Simulation summary

Crystal, Symmetry, Case, Method, Result, experiment
K2MgH4, I4/mmm, +3.6% biaxial strain in the (001) plane, GGA-PBEsol, static permittivity 9, -
trigonal InGaN2, P3m1, +2.4% strain applied along the [0001] axis, PBE+D3, "energy relative to the unstrained cell 5.817 meV/atom; uniaxial stress, positive in tension 5.640 GPa", -
trigonal Ag2CdIn2S5, P3m1, -, optB88-vdW, volume 27 Å³/atom, -
rocksalt ScAs, Fm-3m, -, r2SCAN+SOC, density of states at the Fermi level 0.107 states/eV per atom, -
rocksalt YS, -, -, GGA-PBE, elastic constant C44 22.26 GPa; Poisson's ratio (Hill average) 0.303; longitudinal speed of sound in a polycrystal 5.640 km/s; transverse speed of sound in a polycrystal 2.999 km/s; elastic Debye temperature 361.0 K, "C44 = 30 GPa, Poisson's ratio = 0.284 (NaCl type, polycrystal), longitudinal speed of sound = 5.794 km/s (single crystal, isotropic average of ultrasonic single-crystal elastic constants), transverse speed of sound = 3181 m/s (NaCl type, polycrystal), Debye temperature = 370 K (from elastic constants, calculated from measured sound velocities, sound velocity)"
monoclinic HfTi3N4, C2/m, +4.5% (001) biaxial strain, GGA-PBE, volume 11 Å³/atom, -
In2GaPAs2, Cm, "+2% biaxial strain in the (001) plane, other dimensions held", GGA-PBEsol, "energy relative to the unstrained cell 8.638 meV/atom; mean in-plane stress, positive in tension 2.617 GPa", -
orthorhombic SnSiO4, Cmmm, P = 2 GPa, GGA-PBEsol, volume 10 Å³/atom, -
rhombohedral In2Al2P3As, R3m, -2.4% (0001) biaxial strain, RPBE, hole mass (harmonic mean over directions) 0.248 m_e, -
hexagonal Au2HgSn, P-6m2, P = 2 GPa, DFT-LDA, change in volume -1.910 %, -
AlNb2Mo3Co7, R3m, -, GGA-PBEsol, energy of formation -0.2 eV/atom, -
Zn2SSe, P3m1, +3% biaxial strain in the (0001) plane, GGA-PBEsol, static permittivity 10, -